Computed values

At the r2SCAN+U level, Co2BaGeO6 (Cmcm) shows an average volume per atom of 13.0 Å3/atom.

As measured, ScAlO3 (Pnma) has a volume of 9.30 Å³/atom (283 K, diffraction). According to r2SCAN+U, scandium orthoaluminate (P63/mmc) has an average volume per atom of 10.3 Å3/atom.

According to r²SCAN, Be2GeON2 (Cmc21) has an average volume per atom of 8.5 Å3/atom.

At the r2SCAN+U level, Ti3Ga4O12 (P1) (treated as non-magnetic) shows an average volume per atom of 11.2 Å3/atom.

At the HSE06+D3 level, barium cuprate (C2) shows an average volume per atom of 17.5 Å3/atom.

At the r2SCAN+U level, V2AsO6 (C2) shows an average volume per atom of 9.8 Å3/atom.

According to r²SCAN, Rb2FeAl3 (C2/m) has an average volume per atom of 38.7 Å3/atom.

At the r²SCAN level, GaMo3C2 (P63/mmc) shows an average volume per atom of 12.1 Å3/atom.

At the GGA-PBEsol level, NiTcW2TaZr3C4 (P4mm) shows an average volume per atom of 12.9 Å3/atom.

At the r2SCAN+rVV10 level, Bi5Sn3Sc (P-6m2) shows an average volume per atom of 30.9 Å3/atom.

At the r2SCAN+rVV10 level, TaGaCo2S6 (I41/amd) shows an average volume per atom of 17.4 Å3/atom.

According to HSE, WLa2SrO7 (P21/c) has an average volume per atom of 14.2 Å3/atom.

As measured, S (Fddd) has a volume of 25.76 Å³/atom (298 K, diffraction). At the rev-vdW-DF2 level, elemental sulfur (P21) shows an average volume per atom of 27.4 Å3/atom.

According to r²SCAN, AuTlSe (Pmma) has an average volume per atom of 28.6 Å3/atom.

According to r²SCAN, CuPd2NiCo (I4mm) has an average volume per atom of 12.7 Å3/atom.

At the r²SCAN level, In4NiC2 (P-3) shows an average volume per atom of 19.4 Å3/atom.

According to r2SCAN+rVV10, InCr2BS6 (P-1) has an average volume per atom of 18.9 Å3/atom.

According to r2SCAN+U, WCr3O6 (R3) has an average volume per atom of 10.3 Å3/atom.

At the r²SCAN level, ZrCa6Si4 (P-43m) shows an average volume per atom of 32.1 Å3/atom.

According to r2SCAN+rVV10, PNO5 (P21) has an average volume per atom of 11.7 Å3/atom.

According to r2SCAN+U, TiVO4 (P21) has an average volume per atom of 10.2 Å3/atom.

According to r²SCAN, Ti2CrFe2Ga (C2/m) has an average volume per atom of 13.6 Å3/atom.

According to r²SCAN, Cr3Fe3Ge2B (P-62m) has an average volume per atom of 11.9 Å3/atom.

At the r²SCAN level, PtSi2O6 (C2) shows an average volume per atom of 12.4 Å3/atom.